First-principles data

Compound & Symmetry & Case & experiment & Functional & Result \\
\hline
Cs$_2$Se$_5$ & P2$_1$2$_1$2$_1$, orthorhombic & no spin & - & r²SCAN+rVV10 & calculated minimum direct energy gap 1.16 eV \\
MnV$_2$O$_6$ (manganese metavanadate) & C2, monoclinic & - & MnV2O6 (C2/m): smallest direct gap 1.44 eV (powder, diffuse reflectance) & r²SCAN+U & calculated minimum direct energy gap 2.11 eV \\
LiCuAl$_2$Se$_4$ & I$\bar{4}$, tetragonal & - & - & r²SCANh & calculated minimum direct energy gap 2.98 eV; calculated density 4.12 g/cm^3; ΔE vs. competing phases 5 meV atom⁻¹ \\
CsMgPO$_4$ (cesium magnesium phosphate) & P$\bar{3}$, trigonal & - & - & DFT-r2SCAN & calculated minimum direct energy gap 5.64 eV \\